Task: estimate the DFT-LDA result for AsBN₂ (R3m) (remark: doubtful).
Answer: average electron effective mass 0.81 m₀

Task: estimate the DFT-LDA result for protoenstatite (MgO₃Si).
Answer: average electron effective mass 0.44 m₀

Task: estimate the GLLB-SC result for N₄SnZr₂ (Imma).
Answer: average electron effective mass 0.35 m₀

Task: estimate the PBE+D3(BJ) result for As₆Ga₇P (R3m) (ε_biax = -3.6% in the (0001) plane, all other strains zero).
Answer: average electron effective mass 0.06 m₀

Q: What does DFT (PBE) give for rutile-type CaBr2 (P42/mnm) (-2% uniaxial strain along [110])?
A: The average electron effective mass is 0.62 m₀.

Task: estimate the DFT (r2SCAN) result for perovskite BaO₃Sn (uniaxial [001] strain of +1%, laterally clamped).
Answer: average electron effective mass 0.19 m₀
Measurements on BaO3Sn (cubic perovskite, Pm-3m) find an electron mass of 0.19 m_e (doped, film, 300 K, FTIR free carrier absorption with Hall carrier concentration).

Task: estimate the rev-vdW-DF2 result for AsGaP₂S₆ (P2₁).
Answer: average electron effective mass 0.90 m₀

Task: estimate the vdW-DF-cx result for ordered W₀.₇₅Mo₀.₂₅S₂ (Imm2) (+1% strain applied along the [100] axis) (remark: doubtful).
Answer: average electron effective mass 0.57 m₀

Task: estimate the optB86b-vdW result for Br₂F₂Sn (Cmmm) (+2.4% equibiaxial strain in (010)).
Answer: average electron effective mass 0.41 m₀

Q: What does WC give for KBiTe2 (R-3m) (-0.8% biaxial strain in the (0001) plane)?
A: The average electron effective mass is 0.14 m₀.

Task: estimate the DFT (PBEsol) result for Hf₂O₆SnSr (P4/mmm) (remark: doubtful).
Answer: average electron effective mass 0.47 m₀

Q: What does PBEsol+D3 give for Al₃Ga₂InP₆ (Cm) (+1.6% strain applied along the [001] axis)?
A: The average electron effective mass is 0.33 m₀.